DFT results

At the HSE06+D3(BJ) level, Se2I (C2/m) shows a calculated smallest direct gap of 1.511 eV.
At the rev-vdW-DF2 level, InAlGa2PSb3 (Cm, No. 8) shows a density of states within about 0.4 eV of the Fermi level of 0.090 states/eV per atom and an energy of mixing from InGa3PSb3 and InAl3PSb3 in the R3m structure of 2.492 meV/atom.
At the PBEsol level, Ag2CdSiS3Te (Cm, No. 8) shows a transverse speed of sound in a polycrystal of 1.807 km/s and an elastic Debye temperature of 211.9 K.
At the PET-OMAD-S (machine-learned potential) level, MgY3N (Pm-3m) (-3% biaxial strain in the (001) plane) shows an energy relative to the unstrained cell of 20.70 meV/atom and a mean in-plane stress, positive in tension of -5.358 GPa.
At the LDA level, NbW5Ta2 (I4/mmm, No. 139) shows a density of states within about 0.2 eV of the Fermi level of 0.454 states/eV per atom.
According to SOGGA, CaV2O5 (Pmmn) (remark: doubtful: it includes the strain energy of another functional's geometry) has an energy of formation of -2.62 eV/atom.
According to HSE06, CdIn2SiN4 (I-42m, No. 121) (at 5 GPa) has a volume of 13.1 Å³/atom.
According to r2SCAN, YAlF6 (Fm-3m, No. 225) has an energy of formation of -4.14 eV/atom.
According to LDA+U, Pb2HfTiO6 (Cm, No. 8) has a mean electron mass of 0.37 m_e.
According to HSE06, Ni3InSn2 (P6/mmm) has a lowest optical phonon at the zone centre (negative if imaginary) of 82.78 cm⁻¹.
According to PBEsol, YSbO3 (R3m) has an elastic constant C13 of 42.67 GPa, an elastic constant C33 of 66.65 GPa, an elastic constant C44 of 18.59 GPa, a Poisson's ratio (Hill average) of 0.346, a longitudinal speed of sound in a polycrystal of 4.544 km/s and a transverse speed of sound in a polycrystal of 2.202 km/s.
According to HSE06, Co2RhAl3 (P4/mmm, No. 123) has an energy of formation of -0.78 eV/atom.
According to r2SCAN, InGaS2 (Pmn21, No. 31) (-0.8% uniaxial strain along [010]) has a lattice constant a of 3.793 Å, a lattice constant b of 10.05 Å, a lattice constant c of 4.823 Å, a density of 4.490 g/cm³, a mean distance to the nearest neighbour of 2.420 Å and a shortest distance from S to its first shell of neighbours of 2.321 Å.
At the r2SCAN level, stannite Cu2HgSnS4 shows a lowest optical phonon at the zone centre (negative if imaginary) of 44.49 cm⁻¹.
At the MACE-MPA-0 (machine-learned potential) level, Bi4O7 (P-1, No. 2) shows a volume of 16.1 Å³/atom. Measurements on it find a volume of 15.47 Å³/atom (diffraction).
At the rev-vdW-DF2 level, NaSnAs (P63mc, No. 186) (remark: without LO-TO splitting) shows a top optical phonon of 215 cm-1.
At the HSE06 level, AgCuZnTiSe4 (I-4, No. 82) shows a volume of 23.8 Å³/atom.
According to HSE06, MgCN2 (R-3m) has an energy of formation of -0.64 eV/atom. Experimentally, MgCN2 (R-3m) has a formation enthalpy of -60.3 kcal/mol (298 K).
According to PBEsol, CaZrF6 (C2/m, No. 12) has a volume of 19.3 Å³/atom.
According to PBEsol, HfSiO4 (I41/amd, No. 141) (-2% biaxial strain in the (110) plane) has a lowest optical phonon at the zone centre (negative if imaginary) of 120.8 cm⁻¹.
At the revPBE0 level, MgS (F-43m, No. 216) shows a calculated band gap of 5.37 eV.
According to r2SCAN+D3(BJ)-ATM, BaSrO4 (Pmmm) (1 + 1 superlattice) has a volume of 16.7 Å³/atom.
According to HISS, LaNiZn (P4/nmm) has a calculated band gap of 0.00 eV.
At the HSE06 level, Zr6WPt (I4/mmm, No. 139) (at 1.5 GPa) (remark: without LO-TO splitting) shows a top optical phonon of 213 cm-1.